Calculated properties

Compound	Space group	Case	Method	Remark	Result	experiment
β-Sn	No. 141	biaxial ε_∥ = +2.4%, (001) plane	PET-OMAD-S (machine-learned potential)	-	strain energy per atom 9.631 meV atom⁻¹; average in-plane normal stress (+ tensile, − compressive) 2.335 GPa	-
RhIrAgCu	P3m1	-	revPBE	-	E_f 0.15 eV/atom	-
MgLiBi	F-43m	-	PET-OMAD-S (machine-learned potential)	without LO-TO splitting	highest optical phonon frequency at Γ 365 cm-1	-
TaN	P-62m	-	PBEsol	-	intrinsic resistivity at 300 K 10.7 μΩ·cm	resistivity 128 μΩ cm (ε)
Li3Sb	Fm-3m	+0.8% uniaxial strain along [110]	PBEsol	-	bulk elastic modulus 33 GPa	-
CaCuSe2	No. 123	-	LDA	-	E_f -0.91 eV/atom	-
cubic ZnSe	-	-2% axial strain in the [001] direction	PBE	-	effective mass of electrons 0.09 m₀	unstrained ZnSe (F-43m): electron mass 0.16 m_e (298 K, density-of-states)
diamond cubic Si	No. 227	at p = 4 GPa	PBE	-	volume per atom 19.6 Å³/atom	Si (Fd-3m) at ambient pressure: volume 20.02 Å³/atom (298 K, diffraction)
zinc-blende AlAs	No. 216	[111] axis strained by +1%, remaining dimensions unchanged	PBEsol	-	strain energy per atom 0.976 meV atom⁻¹; uniaxial stress (tension positive) 1.380 GPa	-
Ti2RuAl	P4/mmm	-	PBEsol	-	E_f -0.50 eV/atom	-
AgMo3	P4/mmm	-	PBEsol	-	volume per atom 15.7 Å³/atom	-
LuPd2Sn	Fm-3m	-	PET-OMAD-S (machine-learned potential)	-	E_f -0.89 eV/atom	-
LiN3	R-3m	-	PBEsol	-	effective mass of electrons 1.62 m₀	-
TaW2	I4/mmm	-	PBE	-	volume per atom 16.7 Å³/atom	-
HfNbC	No. 160	-	PET-MAD-S 1.6 (machine-learned potential)	-	lowest zone-center optical phonon frequency (negative if imaginary) 141.9 cm-1	-
Zn4Te3O	No. 215	-	r2SCAN	doubtful	density of electronic states g(E) within roughly 0.4 eV on either side of the Fermi level 0.098 states/eV per atom	-